DFT results

[r²SCAN] tetragonal Mg₂SnSiN₄ in I-42m, no. 121: density = 4.33 g/cm^3, energy relative to competing phases = 74 meV per atom, crystal binding energy relative to isolated atoms = 4.67 eV atom⁻¹
[r²SCAN] ScNi4In in F-43m, (211) surface, no spin: γ_surf = 1.95 J m-2
[r²SCAN] rhombohedral Re₂Tc in R-3m, no. 166: magnetic moment = 0.00 Bohr magnetons per atom
[Ziman's formula (on r²SCAN's electron-phonon coupling, with PBEsol's spin-orbit correction)] monoclinic TaNb₂C₂ in C2/c, no. 15, spin-orbit: if heavy: phonon-limited TCR at 300 K (r2SCAN, including any SOC correction) = 0.416 % per K
[Boltzmann equation in r²SCAN] MgHgS2 in P-4m2: proportion of κL due to wave-like phonon tunnelling at 300 K (Boltzmann equation, r2SCAN) = 4.06 %, lattice thermal conductivity anisotropy ratio κ_max/κ_min at 300 K (BTE, r2SCAN) = 2.21, smallest principal value of the lattice thermal conductivity tensor at 300 K from the Boltzmann transport equation with r²SCAN = 1.39 W m-1 K-1, r2SCAN Boltzmann-equation mean phonon linewidth relative to frequency at 300 K = 4.11 %, BTE-calculated mean phonon thermal conductivity κph at 300 K using the r²SCAN functional = 2.51 W m-1 K-1
[r²SCAN] Cu2InAlSe3S in P1: volume per atom = 22.1 Å^3/atom
[r²SCAN's bands fitted to HSE06's (with spin-orbit coupling)] Cu2Ga2Te3S in C2: input bandgap (HSE06+SOC) = 1.30 eV
[Boltzmann equation in r²SCAN] rhombohedral La₆UO₁₂ in R-3, no. 148: proportion of κL due to wave-like phonon tunnelling at 300 K (Boltzmann equation, r2SCAN) = 9.29 %, lattice thermal conductivity anisotropy ratio κ_max/κ_min at 300 K (BTE, r2SCAN) = 1.21, smallest principal value of the lattice thermal conductivity tensor at 300 K from the Boltzmann transport equation with r²SCAN = 4.14 W m-1 K-1, r2SCAN Boltzmann-equation mean phonon linewidth relative to frequency at 300 K = 2.36 %, mean phonon thermal conductivity κph at 300 K and 20 nm grain size calculated with the r2SCAN functional = 1.86 W m-1 K-1
[r²SCAN] tetragonal TiMn₂Ga₅ in I4/mmm, no. 139: magnetic moment = 0.75 Bohr magnetons per atom
[r²SCAN] zinc telluride (ZnTe): energy separation to the next conduction band at the CBM = 3.04 eV, minimum energy spacing between the highest and second-highest valence bands near the band edge = 0.00 eV, smallest principal effective mass of holes = 0.51 mₑ, largest principal effective mass of holes = 0.51 mₑ, abs(Ev↑ − Ev↓) = 0.00 eV, splitting between the top two valence bands at the VBM = 0.00 eV; vs experiment: hole mass = 0.68 m_e
[HSE] AlTa2O6 in P42/mnm: optical permittivity ε_opt = 5.84, lowest optical phonon frequency at Γ = 88 cm^-1, highest Γ-point phonon frequency including LO–TO splitting = 856 cm^-1
[r²SCAN+U] triclinic Li₅Fe₃Sb₂O₁₀ in P1, no. 1: lowest optical phonon frequency at Γ = 63 cm^-1
[r²SCAN] tetragonal Ag₃Cd in I4/mmm, no. 139: formation energy from the elements = -0.05 eV atom⁻¹
[r²SCAN] beta-lithium phosphate in Pmn2₁, no. 31: volume per atom = 9.6 Å^3/atom; vs experiment: volume = 9.72 Å³/atom (diffraction)
[r²SCAN] Ca3Ir4Ge4 in I-43m: volume per atom = 19.8 Å^3/atom
[r²SCAN] rhombohedral Hf₄ZrN₅ in R3m, no. 160: ωln = 19.9 meV, defect-free London length λL with the r2SCAN functional = 79 nm, coherence length ξ of the defect-free superconductor calculated with the r2SCAN functional = 13 nm, superconducting gap variation over the Fermi surface (r2SCAN) = 64 %, electron–phonon coupling constant times mean square phonon energy in r2SCAN = 1361 meV²
[HSEsol] rhombohedral In₂TeSe in R3m, no. 160: calculated energy gap = 0.82 eV
[perturbation theory (r²SCAN)] monoclinic Si₂TeSe₂ in Cc, no. 9: AMSET input high-frequency relative permittivity = 6.3
[r²SCAN] cubic Gd₃MgO in Pm-3m, no. 221: incompressibility = 67 GPa
[Boltzmann equation in r²SCAN] V3MoO6 in R32, temperature: 300: r2SCAN Boltzmann-equation mean phonon linewidth relative to frequency at 300 K = 1.15 %, proportion of κL due to wave-like phonon tunnelling at 300 K (Boltzmann equation, r2SCAN) = 3.88 %
[r²SCAN+rVV10] pyrite-type zinc diselenide in Pa-3, no. 205: volume per atom = 20.6 Å^3/atom
[r²SCAN with the gap of HSE06, with independent particles] monoclinic La₅AlSi₂O₁₃ in Pm, no. 6: highest principal refractive index n_max (λ → ∞) = 1.86, oscillator energy in the single-oscillator model of refractive index dispersion = 11.2 eV
[AMSET without the carriers' screening of phonons (r²SCAN's bands fitted to HSE06's, with spin-orbit coupling)] AgCd2GaS4 in Pmn21: AMSET electron drift mobility at T = 600 K = 79 cm2/V·s, maximum n-type power factor at 600 K (AMSET) = 3.5 μW/(cm K²), Seebeck coefficient calculated with AMSET at 600 K and an electron concentration of 10¹⁹ cm⁻³ = -183 uV/K, ZT at optimal n-type doping (T = 600 K, assumed κL) = 0.18, μe (AMSET, 600 K, second-best axis) = 76 cm2/V·s, polar optical phonon scattering rate of electrons in the pure crystal at 600 K = 104.7 per ps
[r²SCAN] monoclinic Pr₂C₂Te in C2/c, no. 15 (remark: without scattering by electrons; metallic, and in good metals electrons carry most of the heat; the lattice part leaves out scattering by electrons, so may be too high): κL along a at 300 K (BTE, r2SCAN) = 3.43 W m-1 K-1, phonon thermal conductivity along b at 300 K from r²SCAN Boltzmann transport calculations = 2.02 W m-1 K-1, κL along c at 300 K (r2SCAN-BTE) = 2.30 W m-1 K-1, directionally averaged lattice thermal conductivity κl at 300 K for a monoisotopic composition (Peierls–Boltzmann equation, r2SCAN) = 2.63 W m-1 K-1, r2SCAN-BTE phonon thermal conductivity at 300 K, maximised over all directions = 3.47 W m-1 K-1